Computed values

stannite Cu2HgGeS4 (I-42m), -1% biaxial strain in the (110) plane by PET-OMAD-S (machine-learned potential) → atomic volume 19 Å^3/atom; vs experimental value: unstrained Cu2HgGeS4 (I-42m): volume 19.84 Å³/atom (diffraction)
full-Heusler TiCo2Ge by PBEsol+DMFT → max. long-lived d moment (PM state) 0.498 μ_B, maximum instantaneous local moment of a d shell 1.436 μ_B, quasiparticle mass enhancement factor m*/mb 1.903
Ag1 Cu1 (P6/mmm) by PBEsol (remark: without LO-TO splitting) → highest Γ-point phonon frequency 258 cm-1
Au1 Cu1 Rh1 Sc1 (Pmmm) by HSEsol → density of states N(E) averaged over approximately EF ± 0.2 eV 0.114 states/eV per atom
K2NiF4-type Ba2SnO4, biaxial ε∥ = -1.6%, (001) plane by r²SCAN → lattice constant a 4.092 angstrom, c-axis lattice parameter 13.47 angstrom, density 6.733 g cm⁻³, mean nearest-neighbour distance 2.236 angstrom, minimum distance from O to its nearest neighbors 2.046 angstrom, longest O bond length in the first coordination shell 2.085 angstrom; vs experimental value: Ba2SnO4 (I4/mmm): density 6.4 g/cm³ (nanostructure, experimental, nanocrystalline powder, hydrostatic in toluene); unstrained Ba2SnO4 (I4/mmm): a = 4.146, c = 13.29 Å (powder X-ray diffraction)
cinnabar (HgS) (P3221) by HSE06+D3(BJ) → atomic volume 23 Å^3/atom; vs experimental value: volume 23.55 Å³/atom (diffraction)
As3 Bi4 Ga2 In5 (R3m) by PET-MAD-S 1.6 (machine-learned potential) → K0 43 GPa
Ba2 O1 S3 Ti1 (Immm), using the Ba2HfOS3 cell parameters by optB88-vdW → calculated bandgap 0.8 eV